r2SCAN predicts that rock-salt VC (space group Fm-3m) has a density of states within about 0.2 eV of the Fermi level of 0.540 states/eV per atom, a mean Fermi velocity of 4.868 10⁵ m/s, a shear modulus (Hill average) of 230.3 GPa, a Young's modulus (Hill average) of 558.7 GPa, an elastic constant C11 of 670.1 GPa and an elastic constant C12 of 151.7 GPa. Experiment gives VC (Fm-3m) a shear modulus of 159 GPa and a Young's modulus of 430 GPa (polycrystal, ultrasonic). LDA predicts that PtPdTe₂Se₂ (space group Pm) (at 0.5 GPa) has a density of states within about 0.2 eV of the Fermi level of 0.423 states/eV per atom. r2SCAN predicts that Hf4ZrCN4 (space group Imm2) has a density of states within about 0.2 eV of the Fermi level of 0.278 states/eV per atom. PBEsol gives TiPtSiGe (space group Pmc2₁) (remark: doubtful: it relaxed to a cell whose proportions differ from the given one's by over 8%) a density of states within about 0.2 eV of the Fermi level of 0.623 states/eV per atom. PBEsol predicts that PdPtTe₂ (space group P3̄m1) has a density of states within about 0.2 eV of the Fermi level of 0.514 states/eV per atom, a shear modulus (Hill average) of 22.53 GPa, a Young's modulus (Hill average) of 63.77 GPa, an elastic constant C11 of 160.1 GPa, an elastic constant C12 of 121.2 GPa and an elastic constant C13 of 95.25 GPa. PBE+D3(BJ) predicts that TaReS₂Te₂ (space group P3m1) (+0.75% biaxial strain in the (0001) plane) has a density of states within about 0.2 eV of the Fermi level of 0.842 states/eV per atom, an energy relative to the unstrained cell of 1.002 meV/atom and a mean in-plane stress, positive in tension of 0.950 GPa. PBEsol predicts that MgZrSb₂ (space group R3̄m) (on the lattice of MgZrBi2) has a density of states within about 0.2 eV of the Fermi level of 0.371 states/eV per atom and a mean Fermi velocity of 5.206 10⁵ m/s. PBEsol predicts that TaMo₂ (space group I4/mmm) has a density of states within about 0.2 eV of the Fermi level of 0.421 states/eV per atom and a mean Fermi velocity of 7.971 10⁵ m/s.